DFT results

MgNb$_2$N$_3$ in P6$_3$/mmc by r2SCAN -> density 6.65 g/cm3, E$_{hull}$ (compound itself excluded from the hull) 91 meV/atom, E$_{coh}$ per atom 6.11 eV/atom, density of states at the Fermi energy 0.37 per eV per atom
ZrN in P6$_3$/mmc by r2SCAN -> electron-phonon resistivity at 300 K along the direction of highest conductivity 25.24 μΩ-cm, ratio of the resistivity along the least conductive direction to that along the most conductive 1.73, ρ$_{ph}$(77 K) from Ziman's formula with r2SCAN 2.30 μΩ-cm, r2SCAN relative temperature coefficient of the electron-phonon resistivity, d(ln ρ)/dT, at 300 K 0.437 % per K, r2SCAN Drude scattering time τ at 300 K 12.1 fs, intraband plasma energy at the r2SCAN level 3.70 eV [experiment: ZrN (Fm-3m): plasma energy 8.08 eV (film, Drude-Lorentz fit to a published dielectric function)]
Li$_2$MgHg in Fm-3m by r2SCAN -> lowest principal value of ρ$_e$-ph at 300 K from the r2SCAN functional 10.41 μΩ-cm, maximum-to-minimum directional resistivity ratio from the r²SCAN functional 1.00, ρ$_{ph}$(77 K) from Ziman's formula with r2SCAN 1.92 μΩ-cm, r2SCAN relative temperature coefficient of the electron-phonon resistivity, d(ln ρ)/dT, at 300 K 0.365 % per K, r2SCAN Drude scattering time τ at 300 K 8.6 fs, intraband plasma energy at the r2SCAN level 7.41 eV
ZnMnS$_2$ in I-42d by r2SCAN -> density 3.74 g/cm3, E$_{hull}$ (compound itself excluded from the hull) 10 meV/atom, E$_{coh}$ per atom 3.69 eV/atom